| formula | symmetry | case | functional | calculated energy band gap [eV] | observed |
|---|---|---|---|---|---|
| Mg2CoSn(11-20) surface | P6_3/mmc | 8.8 Å film | HSE06 | 0.00 | - |
| CsAcS2(11-20) surface | R-3m | 4.4 Å film | HSE06 | 3.41 | - |
| Sr2CdAl7 | P-4m2 | - | OFR2 | 0.00 | - |
| RhMn3Te8 | R-3m | sheet, 2 layers | HSE06 | 0.00 | - |
| Pb2SnS3 | - | (100) film, about 8 Å thick ({110} on the underlying cubic axes) | HSE06 | 1.73 | - |
| Bi2S2Se(010) surface | Immm | 5.5 Å film | HSE06 | 1.94 | - |
| Rh4Ni(101) surface | I4/mmm | 7.9 Å film | HSE06 | 0.00 | - |
| Ti5Mo(110) surface | P-1 | 7.9 Å film | HSEsol | 0.00 | - |
| YHfIr2 | Immm | - | r2SCAN | 0.00 | - |
| SrHSBr(11-20) surface | P6_3mc | 4.7 Å film | PBEsol | 3.66 | - |
| alpha-strontium uranate | - | - | PBEsol | 2.08 | - |
| Pd8GaTe2(100) surface | P-1 | 8.1 Å film | HSE06 | 0.00 | - |
| InGa2AsSb2 | Cm | - | PBEsol | 0.00 | - |
| Ag6ZnGa5(010) surface | C2/m | 13.1 Å film | HSE06 | 0.00 | - |
| SrBi2S6 | P-31m | - | r²SCAN+D3(BJ) | 0.20 | - |
| MgZn2S2Se(100) surface | Imm2 | 11.7 Å film | SOGGA | 2.33 | - |
| Ti4Ga5Sn(110) surface | P4/m | 13.4 Å film | HSEsol | 0.00 | - |
| CaLaAsSe(11-20) surface | R3m | 6.4 Å film | r2SCAN | 0.54 | - |
| iridium(10-11) surface | R-3m | 11.7 Å film | HISS | 0.00 | bulk Ir (Fm-3m): band gap 0 eV (a metal, no gap) |
| PtPd5Ag4 | P4/mmm | (110) surface, 7.9 Å film | HSE06 | 0.00 | - |
| MgW4Ir5(110) surface | P4/mmm | 5.9 Å film | r2SCAN | 0.00 | - |
| VRhSb(110) surface | F-43m | 6.4 Å film | r2SCAN | 0.00 | - |
| RbCoBiCl6(11-20) surface | P312 | 13.4 Å film | HISS | 4.87 | - |
| CrRu2(010) surface | Pnma | 4.0 Å film | vdW-DF2 | 0.00 | - |